Calculated properties

Ba$_{8}$AgGa$_{2}$ [C2/m]; r2SCAN+rVV10; mean atomic volume: 46.6 Å³/atom
In$_{3}$TaO$_{7}$ [P$\bar{1}$]; HSE06; mean atomic volume: 12.3 Å³/atom
orthorhombic CaZrO$_{3}$; r2SCAN+rVV10; mean atomic volume: 12.8 Å³/atom; vs lab value: volume = 12.87 Å³/atom (diffraction)
Ca$_{2}$ZnSe$_{3}$ [Cc]; r2SCAN+rVV10; mean atomic volume: 25.7 Å³/atom
SrRhAl$_{4}$ [Pmma]; r2SCAN+rVV10; mean atomic volume: 19.6 Å³/atom
Sr$_{3}$Si$_{4}$ [Immm]; r2SCAN; mean atomic volume: 25.4 Å³/atom
MnInAlS$_{4}$ [Pnma]; r2SCAN; mean atomic volume: 21.0 Å³/atom
Mg$_{3}$HgO$_{4}$ [Pmn2$_{1}$]; r2SCAN+rVV10; mean atomic volume: 13.0 Å³/atom
GdCuS$_{2}$ [P2$_{1}$/c]; r2SCAN; mean atomic volume: 18.9 Å³/atom; vs lab value: volume = 18.79 Å³/atom (diffraction)
BeZnGe$_{2}$As$_{4}$ [I$\bar{4}$]; r2SCANh; mean atomic volume: 21.0 Å³/atom
Sc2Cd3In3 [Pmmm]; r2SCAN; mean atomic volume: 21.8 Å³/atom
Ti$_{8}$CN$_{3}$ [Cmmm]; r2SCAN; mean atomic volume: 12.5 Å³/atom
WO3 [P4/nmm]; r2SCAN; mean atomic volume: 14.0 Å³/atom; vs lab value: volume = 13.83 Å³/atom (diffraction)
GaAl$_{2}$P$_{3}$ [Cc]; r2SCAN+rVV10; mean atomic volume: 20.4 Å³/atom
La$_{3}$P$_{2}$Te [C2/m]; r2SCAN; mean atomic volume: 29.9 Å³/atom
Ti$_{2}$WPd [Fm$\bar{3}$m]; r2SCAN; mean atomic volume: 15.5 Å³/atom